{"formula": "Pb2SnSe2Te", "sg": "I4/mmm", "xc": "DFT (LDA)", "volume [Å³/atom]": 28.5}
{"formula": "rock-salt YAs", "sg": "Fm-3m", "xc": "DFT-PBEsol", "volume [Å³/atom]": 23.9, "experiment": "volume = 24.21 Å³/atom (diffraction)"}
{"formula": "Na₂CdPb", "sg": "F4̄3m, cubic", "xc": "DFT (LDA)", "volume [Å³/atom]": 22.8, "experiment": "volume = 25.22 Å³/atom (diffraction)"}
{"formula": "Cu₂InGaO₄", "sg": "P3̄m1, trigonal", "xc": "WC", "volume [Å³/atom]": 12.2}
{"formula": "In₃AlB₂N₆", "sg": "Cm, monoclinic", "case": "at a pressure of 2.5 GPa", "xc": "DFT-PBEsol", "volume [Å³/atom]": 10.9}
{"formula": "W₃MoSe₄Te₄", "sg": "Pmm2, orthorhombic", "case": "-2% [001] uniaxial strain", "xc": "PET-OMat-S+D3(BJ) (machine-learned potential)", "volume [Å³/atom]": 22.2}
{"formula": "Sn₂GeSi", "sg": "Pm, monoclinic", "xc": "DFT (LDA)", "volume [Å³/atom]": 26.5}
{"formula": "HZO", "sg": "Cmmm, orthorhombic", "case": "+1% [100] uniaxial strain", "xc": "PET-MAD-S 1.6 (machine-learned potential)", "volume [Å³/atom]": 12.8}